Crystal; Space group; Case; Theory; Result; experimental value
L21 ScCo2Si; -; elements: metals; r²SCAN; lowest antisite pair formation energy 2.26 eV; -
rubidium niobate; P4mm; -; r²SCAN; mean atomic volume 16.2 Å^3/atom; RbNbO3 (P-1): volume = 17.27 Å³/atom (diffraction)
Zn5S3F4; C2221; -; r2SCAN+rVV10; "formation energy with respect to competing phases 43 meV/atom; cohesive energy 3.52 eV/atom"; -
YMgAgAs2; P3m1; -; r2SCAN+rVV10; mean atomic volume 21.8 Å^3/atom; -